Simulation summary

| Compound | Symmetry | System | Functional | Remark | Result | expt. |
|---|---|---|---|---|---|---|
| monoclinic lithium trivanadate (LiV3O8) | P21/m | - | DFT-r2SCAN | has imaginary modes; without LO-TO splitting | highest optical phonon frequency at Γ 1063 1/cm | - |
| orthorhombic HfInCuS3 | Cmcm | - | DFT-r2SCAN | - | static dielectric constant κ 62 | - |
| monoclinic SrTi3B4O12 | C2 | - | r2SCAN+U and HSE06 | - | static dielectric constant κ 14 | - |
| tetragonal hafnium oxide | - | holes in the valence band | PBEsol on HSE06 bands + SOC | The mobility isn't shown to be converged with the carriers' mesh of wavevectors; Its two meshes differ by a factor of 1.5 or more, so the mobility and what follows from it may be far off; At their thermal speed the carriers would travel less than 0.5 nm between collisions, so transport in bands, which the calculation assumes, doesn't hold | drift mobility μ_d at T = 300 K 3.9 cm²/(V s); μ_w (300 K) 46 cm²/(V s); carrier diffusion coefficient at 300 K 0.10 cm²/s; momentum scattering time (300 K) 4.4 fs; conductivity mass (300 K) 2.0 m_e; all-valley density-of-states mass m_DOS at 300 K 5.1 m_e | - |
| cubic Sr4LiB3N6 | Im-3m | - | DFT-r2SCAN | - | calculated E_gap 2.6 eV | - |
| monoclinic GaBiCa2O6 | P21/c | electrons as charge carriers | r2SCAN + SOC | - | Seebeck coefficient (1e+18 cm⁻³ doping, 300 K) -431 uV/K; Seebeck coefficient (1e+19 cm⁻³ doping, 300 K) -238 uV/K; Seebeck coefficient (1e+20 cm⁻³ doping, 300 K) -84 uV/K; Seebeck coefficient (1e+21 cm⁻³ doping, 300 K) -24 uV/K | - |
| orthorhombic Cr6HoGe6 | Amm2 | - | DFT-r2SCAN | - | rms vibrational amplitude of Ge in the a direction at 298 K 0.063 Å; RMS atomic displacement (Ge, b axis, 298 K) 0.087 Å; root mean square atomic displacement (Ge, ∥ c, 298 K) 0.085 Å | - |
| AgCoPdO4 | Imma | - | DFT-HSE06 | - | clamped-ion dielectric permittivity ε(∞) 8.50; n 2.92; optical birefringence 0.462; normal-incidence reflectance below the band gap 0.239; optical polarizability 13.4 Å³ per formula unit | - |
| orthorhombic HgMgSe2 | Pmn21 | - | r2SCAN+rVV10 | - | highest phonon frequency ω_max 309 1/cm; ω_LO,max at Γ 309 1/cm; centroid of the phonon DOS 146 1/cm; Debye temp. (from avg. phonon frequency) 280 K; largest gap in the vibrational density of states (VDOS) 82 1/cm; zero-point energy 27.1 meV atom⁻¹ | - |
| monoclinic IrBi2O6 | Pc | - | DFT-r2SCAN | - | net spin moment 0.0 Bohr magnetons per atom | - |
| monoclinic Na3InP2O8 | C2/m | holes in the valence band | r2SCAN + SOC | - | maximum power factor per unit relaxation time (PF/τ) at 300 K 7.1 ×10¹⁰ W/(m K² s); maximum power factor per unit relaxation time (PF/τ) at 600 K 17 ×10¹⁰ W/(m K² s); maximum power factor per unit relaxation time (PF/τ) at 900 K 21 ×10¹⁰ W/(m K² s) | - |
| hexagonal NbNaSe2 | P63/mmc | at 600 K | DFT-r2SCAN | - | lattice thermal conductivity κ_L 4.5 W/(m·K); κ_L (isotopically pure) 4.5 W/(m·K); lattice thermal conductivity at a grain size of 100 nm 3.4 W/(m·K); thermal diffusivity α (lattice only) 2.2 mm²/s; isochoric heat capacity Cv 1.99 MJ/(m³ K); heat-capacity-weighted mean anharmonic linewidth relative to frequency (%) 2.1 | - |
| orthorhombic Ni2BaSi2 | Cmcm | - | DFT-r2SCAN | - | electron-phonon resistivity at 300 K 26 micro-ohm cm | - |
| orthorhombic indium(III) telluride (In2Te3) | Imm2 | - | r2SCAN + SOC | The undoped crystal's own electrons and holes change the coefficient by 10 μV/K or more up to 10¹⁸ per cm³ at 600 K and up to 10¹⁹ at 900 K, and the second set's often at heavier doping and lower temperature too. Those values, of which some even have their sign reversed, hang on the gap, and on giving electrons and holes the same relaxation time. r2SCAN usually makes a gap too narrow. HSE06 gives these bands a gap of 0.86 eV | 300 K conductivity-to-relaxation-time ratio (undoped) 3.1e-05 ×10¹⁸ per Ω m s; 600 K conductivity-to-relaxation-time ratio (undoped) 0.020 ×10¹⁸ per Ω m s; 900 K conductivity-to-relaxation-time ratio (undoped) 0.23 ×10¹⁸ per Ω m s | - |
| rhombohedral NiSnB2O6 | R-3 | - | r2SCAN+U | - | closest B–O contact distance 1.38 Å; closest Sn–O contact distance 2.07 Å; closest Ni–O contact distance 2.09 Å | - |
| tetragonal gold(I) bromide (AuBr) | P42/ncm | at 300 K | r2SCAN+rVV10 | - | median speed of the phonons responsible for heat conduction along the hardest heat-flow direction 0.90 km/s; median relaxation time of heat-carrying phonons along the lowest-κ direction 24 ps | - |
| Sr2Ag2ZrS5 | C2/m | electrons | HSE06 + SOC | - | Seebeck coefficient (1e+18 cm⁻³ doping, 300 K) -473 uV/K; Seebeck coefficient (1e+19 cm⁻³ doping, 300 K) -280 uV/K; Seebeck coefficient (1e+20 cm⁻³ doping, 300 K) -116 uV/K; Seebeck coefficient (1e+21 cm⁻³ doping, 300 K) -23 uV/K | - |
| Ca3(AsO4)2 | R-3m | - | DFT-r2SCAN | has imaginary modes; without LO-TO splitting | highest optical phonon frequency at Γ 915 1/cm | - |
| wolframite-type iron(III) niobate | - | - | r2SCAN+U and HSE06 | - | static dielectric constant κ 29 | - |
| orthorhombic C3H5NO2SZn | P212121 | - | r2SCAN+rVV10 and r2SCAN | - | C11 35.3 GPa; C12 11.8 GPa; C13 14.9 GPa; C22 51.1 GPa; C23 15.4 GPa; C33 51.5 GPa | - |
| FeZrTe | F-43m | holes | HSE06 + SOC | - | Seebeck coefficient (1e+18 cm⁻³ doping, 300 K) 655 uV/K; Seebeck coefficient (1e+19 cm⁻³ doping, 300 K) 457 uV/K; Seebeck coefficient (1e+20 cm⁻³ doping, 300 K) 266 uV/K; Seebeck coefficient (1e+21 cm⁻³ doping, 300 K) 102 uV/K | - |
| CaMg2Rh | Pnma | - | DFT-r2SCAN | - | median phonon energy weighted by contribution to the resistivity at 77 K 11 meV | - |
| trigonal SrAs2O6 | P-31m | at 600 K | DFT-r2SCAN | - | lattice thermal conductivity κ_L 6.4 W/(m·K); κ_L (isotopically pure) 6.4 W/(m·K); lattice thermal conductivity at a grain size of 100 nm 5.2 W/(m·K); thermal diffusivity α (lattice only) 2.1 mm²/s; isochoric heat capacity Cv 3.00 MJ/(m³ K); heat-capacity-weighted mean anharmonic linewidth relative to frequency (%) 2.2 | - |
| MgSiP2 | Pna21 | at 300 K | DFT-r2SCAN | - | median free path ℓ of the phonons that carry heat 210 nm; median velocity of the phonons responsible for heat conduction 3.7 km/s; median lifetime of the phonons responsible for heat conduction 47 ps | - |
| Zn2Sn2Sb3As | C2 | - | r2SCAN + SOC | The undoped crystal's own electrons and holes change the coefficient by 10 μV/K or more up to 10¹⁸ per cm³ at 300 K, up to 10¹⁹ at 600 K and up to 10²⁰ at 900 K, and the second set's often at heavier doping and lower temperature too. Those values, of which some even have their sign reversed, hang on the gap, and on giving electrons and holes the same relaxation time. r2SCAN usually makes a gap too narrow. HSE06 gives these bands a gap of 0.35 eV | intrinsic carrier concentration at 300 K 3.3e+17 cm^-3; intrinsic carrier concentration at 600 K 3.5e+18 cm^-3; intrinsic carrier concentration at 900 K 1.2e+19 cm^-3 | - |
| AlOCl | Pmmn | - | r2SCAN+rVV10 | - | formation energy per atom -2.7 eV per atom | formation enthalpy = -794.8 kJ/mol (powder, 298 K, solution calorimetry) |
| triclinic CaSb2F12 | P-1 | - | r2SCAN+rVV10 | - | average vibrational frequency of the calcium atoms 223 1/cm; average vibrational frequency of the antimony atoms 241 1/cm; average vibrational frequency of the fluorine atoms 320 1/cm | - |
| MnTa2Se4 | C2/m | at 300 K | DFT-r2SCAN | metallic, and in good metals electrons carry most of the heat; the lattice part leaves out scattering by electrons, so may be too high | lattice thermal conductivity κ_L 3.2 W/(m·K); κ_L (isotopically pure) 3.2 W/(m·K); lattice thermal conductivity at a grain size of 100 nm 2.4 W/(m·K); thermal diffusivity α (lattice only) 1.7 mm²/s; isochoric heat capacity Cv 1.94 MJ/(m³ K); heat-capacity-weighted mean anharmonic linewidth relative to frequency (%) 1.6 | - |
| CoInTeO6 | P312 | electrons | HSE06 + SOC | - | peak thermoelectric power factor per relaxation time at 600 K for a thermopower magnitude of 100 μV/K or more 6.5 ×10¹⁰ W/(m K² s); peak thermoelectric power factor per relaxation time at 900 K for a thermopower magnitude of 100 μV/K or more 13 ×10¹⁰ W/(m K² s) | - |
| orthorhombic PdBa2H4 | Pnma | - | DFT-r2SCAN | - | average on-site force constant of Ba 65 N/m; average on-site force constant of Pd 99 N/m; average on-site force constant of H 41 N/m | - |
| tilasite (CaMgAsO4F) | - | electrons as charge carriers | HSE06 + SOC | - | Seebeck coefficient (1e+18 cm⁻³ doping, 900 K) -541 uV/K; Seebeck coefficient (1e+19 cm⁻³ doping, 900 K) -344 uV/K; Seebeck coefficient (1e+20 cm⁻³ doping, 900 K) -161 uV/K | - |
| triclinic C4H8Li2O8 | P-1 | electrons as charge carriers | r2SCAN + SOC | The electrons are so heavy that they may hop rather than move in bands, which the calculation assumes | Seebeck coefficient (1e+18 cm⁻³ doping, 300 K) -690 uV/K; Seebeck coefficient (1e+19 cm⁻³ doping, 300 K) -491 uV/K; Seebeck coefficient (1e+20 cm⁻³ doping, 300 K) -293 uV/K; Seebeck coefficient (1e+21 cm⁻³ doping, 300 K) -94 uV/K | - |